C12H22N2O2S2 (P-1): theory against experiment

Volume: calculated: r2SCAN+rVV10 8.39 Å³/atom | expt.: 8.96 Å³/atom (173 K, diffraction)